## PrNi4In (space group F-43m), pH: 7
a Pourbaix diagram (r²SCAN, with tabulated energies of ions and oxides) results
thermodynamic driving force for aqueous decomposition at pH 7 and a potential of 0 V: 0.88 eV/atom
fraction of non-O, non-H atoms dissolved or released as gas at pH 7 and 0 V: 17 %
volume of oxygen-bearing solid decomposition products relative to the original volume at 0 V and pH 7: 0.7

## HfIr3B4 (space group P63/m), pH: 7
a Pourbaix diagram (r²SCAN, with tabulated energies of ions and oxides) results
thermodynamic driving force for aqueous decomposition at pH 7 and a potential of 0 V: 1.75 eV/atom
fraction of non-O, non-H atoms dissolved or released as gas at pH 7 and 0 V: 50 %
volume of oxygen-bearing solid decomposition products relative to the original volume at 0 V and pH 7: 0.4